DFT results

Within r²SCAN, LiLa2O2(AsO4) (space group #13) (temperature: 300) is found to have a lattice contribution to the c-axis thermal conductivity at room temperature from Boltzmann transport theory at the r2SCAN level of 2.75 W/m·K.
Within r²SCAN, Li2MgNb4O8 (space group #10) (temperature: 300, grain: 20) is found to have a lattice contribution to the c-axis thermal conductivity at room temperature from Boltzmann transport theory at the r2SCAN level of 5.50 W/m·K.
TiGe3O8 (space group #65) (temperature: 300) was studied in r²SCAN, where its lattice contribution to the c-axis thermal conductivity at room temperature from Boltzmann transport theory at the r2SCAN level equals 29.40 W/m·K.
In the lab, BN (F-43m) shows a thermal conductivity of 7.4 W/(cm K) (zinc blende, 300 K, highest experimentally achieved). zinc blende BN (temperature: 300) was studied in r²SCAN, where its lattice contribution to the c-axis thermal conductivity at room temperature from Boltzmann transport theory at the r2SCAN level equals 849.76 W/m·K.
Within r2SCAN+rVV10, Rb2MgHgCdTe4 (space group I222) (temperature: 300) is found to have a lattice contribution to the c-axis thermal conductivity at room temperature from Boltzmann transport theory at the r2SCAN level of 0.30 W/m·K.
LaSiP2F (space group #29) (temperature: 300) was studied in r²SCAN, where its lattice contribution to the c-axis thermal conductivity at room temperature from Boltzmann transport theory at the r2SCAN level equals 4.70 W/m·K.
Within r2SCAN+rVV10, Cs3VTe3S (space group #62) (temperature: 300) is found to have a lattice contribution to the c-axis thermal conductivity at room temperature from Boltzmann transport theory at the r2SCAN level of 0.28 W/m·K.
PbSn2Te3 (space group #36) (temperature: 300) was studied in r2SCAN+rVV10, where its lattice contribution to the c-axis thermal conductivity at room temperature from Boltzmann transport theory at the r2SCAN level equals 0.89 W/m·K.
Within r²SCAN, Dy3O4F (space group #166) (temperature: 300) is found to have a lattice contribution to the c-axis thermal conductivity at room temperature from Boltzmann transport theory at the r2SCAN level of 2.77 W/m·K.
Experimentally, MgGa2O4 (spinel, Fd-3m) has a thermal conductivity of 16.26 W/(m K) (single crystal, 298 K). Within r²SCAN, MgGa2O4 (space group #91) (temperature: 300) is found to have a lattice contribution to the c-axis thermal conductivity at room temperature from Boltzmann transport theory at the r2SCAN level of 29.65 W/m·K.
Within r²SCAN, ZnGa2HfN4 (space group I-42m) (temperature: 300) is found to have a lattice contribution to the c-axis thermal conductivity at room temperature from Boltzmann transport theory at the r2SCAN level of 41.78 W/m·K.
Rb9In4As7 (space group #2) (temperature: 300) was studied in r2SCAN+rVV10, where its lattice contribution to the c-axis thermal conductivity at room temperature from Boltzmann transport theory at the r2SCAN level equals 0.39 W/m·K.
Within r²SCAN, ScOF (space group Pmn21) (temperature: 300) is found to have a lattice contribution to the c-axis thermal conductivity at room temperature from Boltzmann transport theory at the r2SCAN level of 10.13 W/m·K.
Within r²SCAN, CuBe18BSe16S4 (space group #111) (temperature: 300) is found to have a lattice contribution to the c-axis thermal conductivity at room temperature from Boltzmann transport theory at the r2SCAN level of 20.77 W/m·K and a κL(isotopically pure)/κL(natural) − 1 (r2SCAN, 300 K) of 21.1 %.
Experimentally, Sc2Si2O7 (C2/m) has a thermal conductivity of 9.3 W/(m K) (polycrystal, 295 K, steady-state thermoreflectance). thortveitite (Sc2Si2O7) (temperature: 300) was studied in r²SCAN, where its lattice contribution to the c-axis thermal conductivity at room temperature from Boltzmann transport theory at the r2SCAN level equals 10.95 W/m·K.
Within r2SCAN+rVV10, AlVO4 (space group #148) (temperature: 300) is found to have a lattice contribution to the c-axis thermal conductivity at room temperature from Boltzmann transport theory at the r2SCAN level of 3.51 W/m·K.